Compound, Space group, Theory, Result, expt.
BiGdO₃, "R3̄, no. 148", HSE, computed direct band gap 3.89 eV, "BiGdO3 (fluorite-type cubic, Fm-3m): band gap 2.25 eV (powder, UV-Vis diffuse reflectance)"
MoW₂Si₃, "P4/nmm, no. 129", r²SCAN, mass density 10.86 g/cm^3; formation energy with respect to competing phases 37 meV/atom; cohesive energy (E_coh) 6.21 eV atom⁻¹; total DOS at the Fermi energy 0.23 per eV per atom, -